Calculated properties

GAM gives a neutral vacant Rb site (Va_{Rb}) (site 1 of 3) in Bi1 F6 Rb3 (#146) (supercell of 30 atoms) a total spin moment per cell of 1 μB and a highest spin magnetic moment among all atomic sites of 0.253 μB.
r²SCAN predicts that W substituting for Fe (site 2 of 4) in Fe13Ge3 (Pm-3m) (1 in 26) has an a-axis lattice constant of 5.776 Å, an average nearest-neighbor distance at the 8-coordinate dopant site of 2.509 Å and a relative change in mean atomic volume of 0.506 %.
HSEsol predicts that the (010) surface plane of iron(II) niobate (#12) (t_film = 3.7 Å) has a magnetic moment of 0.4 Bohr magnetons per atom.
GGA-PBEsol gives the (110) surface of TaNb3Ru4 (P4/mmm) (6.4 Å film) a surface formation energy of 2.6 J/m².
rVV10 gives a neutral W vacancy (site 2 of 4) in W4STe7 (Cm) (24-atom cell) a computed energy separation between the highest filled and lowest empty states of 0.000 eV.
r²SCAN predicts that B6 Ge2 Ir6 Sn1 (#69) has a ρ_calc of 13.50 g/cm³, a mean nearest-neighbour distance of 2.266 Å, an a-axis lattice constant of 4.506 Å, a b-axis lattice constant of 11.85 Å, a length of lattice vector c of 13.66 Å and a mean bond length at the Ge site for 8-fold coordination of 2.697 Å.
TPSS predicts that a nanosheet of Ga2 In2 S3 Se1 (remark: doubtful) has a mh* (harmonic average over directions) of 3.559 m_e.
r2SCAN+rVV10 predicts that Cd substituting for Tl in Na2AgTlCl6 (R3) (1 in 4) (remark: doubtful) has a total spin moment per cell of 0.192 μB and a highest spin magnetic moment among all atomic sites of 0.028 μB.
r²SCAN predicts that the (112̄0) surface plane of Hg2 Te3 Zn1 (#156) (t_film = 9.0 Å) has an electron affinity of 4.0 eV.
r²SCAN predicts that Ga2 La1 Pd1 Rh1 (#119) has an a-axis lattice constant of 4.248 Å and a length of lattice vector c of 10.59 Å.
SOGGA predicts that As2 Au1 Hf6 (#189) has a density of states within about 0.2 eV of the Fermi energy of 0.594 states/eV per atom.
B3LYP gives Ca on the Sr site (Ca_{Sr}) (14-fold site) in O2 Sn3 Sr9 (#164) (11.1% Ca doping) a computed largest gap near EF of 0.822 eV and a computed energy separation between the highest filled and lowest empty states of 0.822 eV.
DFT-LDA predicts that Ag1 Te2 Tl3 (#14) (remark: doubtful: it includes the strain energy of another functional's geometry) has a ΔHf of -0.2 eV/atom. In the lab, it shows a formation enthalpy of -149.1 kJ/mol, or -0.2576 eV/atom (298 K, EMF).
BLYP predicts that Bi on the Co site (Bi_{Co}) in L21 Co₂MnGa (1 out of 16) (remark: doubtful: it includes the strain energy of another functional's geometry) has a substitution energy E_sub of 3.6 eV.
rVV10 predicts that a neutral vacant Hf site (Va_{Hf}) (site 1 of 3) in Hf3 Se9 Te1 Ti2 (#156) (45-atom cell, chemical potentials of the pure elements) has an E_f of 6.4 eV.
PBEsol+DMFT predicts that O8 Ti1 W3 (#3) has a largest persistent d-electron local moment in the paramagnet of 0.105 μB, a maximum equal-time d-shell moment of 1.216 μB and a mass enhancement m*/m of 1.037.
GGA-PBEsol gives Ta on the Ti site (Ta_{Ti}) in Mo1 Sb1 Ti2 (#123) (1 out of 16) a density of states within about 0.4 eV of the Fermi energy of 0.707 states/eV per atom.
rVV10 predicts that Cl substituting for Se (site 3 of 4) in Ti2WMoSe8 (Imm2) (1 in 16) has a density of states within about 0.4 eV of the Fermi energy of 0.396 states/eV per atom.
GGA-PBEsol gives a neutral vanadium-on-Zn antisite defect in Co2 V2 Zn1 (#127) (supercell of 30 atoms) a density of states within about 0.4 eV of the Fermi energy of 0.898 states/eV per atom, a degree of spin polarisation around EF of 4.04 %, a total spin moment per cell of 2.923 μB and a highest spin magnetic moment among all atomic sites of 1.662 μB.
r²SCAN predicts that Sn on the Ge site (Sn_{Ge}) in gamma-magnesium orthogermanate (1 out of 8) has a substitution energy E_sub of 0.7 eV.
HISS predicts that Mn2Cr3FeO8 (R-3m) has a computed largest gap near EF of 3.414 eV, a computed energy separation between the highest filled and lowest empty states of 3.414 eV and a highest spin magnetic moment among all atomic sites of 4.222 μB.
HSE gives the (100) surface plane of Be1 Ca2 N2 (#139) (t_film = 3.5 Å) an electron affinity of 1.2 eV.
r2SCAN+D3(BJ) predicts that a nanosheet of Bi2 S3 Sb2 Te3 (#10) (2 ML) has an electron affinity of 4.8 eV.
r2SCAN+D3(BJ) gives Ir on the vanadium site (Ir_{V}) in zircon-type yttrium orthovanadate (16.7% Ir doping) (remark: doubtful) a computed largest gap near EF of 1.681 eV. When undoped YVO4 (I41/amd) is measured, the optical gap is 4.0 eV (approximate absorption edge).
PBEsol+DMFT gives a neutral Cu vacancy in Ba2CuO2F2 (I4/mmm) (35-atom cell) a largest persistent d-electron local moment in the paramagnet of 0.216 μB and a maximum equal-time d-shell moment of 0.824 μB.
GGA-PBEsol gives B3 Fe2 Ru1 (#155) an average volume per atom of 9 Å^3/atom.
r²SCAN gives the (001) surface plane of Ag1 Au5 Pd6 (#10) (t_film = 13.7 Å) a workfunction of 5.3 eV.
HSE predicts that Ga substituting for Sn in SrSn2 (P-3m1) (1 in 18) has a substitution energy E_sub of -0.1 eV.
HISS predicts that the (100) surface plane of Bi1 In1 Se3 (#62) (t_film = 9.8 Å) has an E_vac − E_VBM of 6.8 eV.
GGA-PBEsol predicts that a neutral native P interstitial (Pᵢ) in Al1 Ca3 Na3 P4 (#186) (44-atom cell, chemical potentials of the pure elements) has an E_f of 1.2 eV.
r2SCAN+rVV10+SOC gives Ga1 Mg1 Pd1 (#62) a density of states within about 0.4 eV of the Fermi energy of 0.294 states/eV per atom.
PET-OMat-S (machine-learned potential) predicts that C7 Si5 Ti2 (#160) has a ΔHf of -0.2 eV/atom.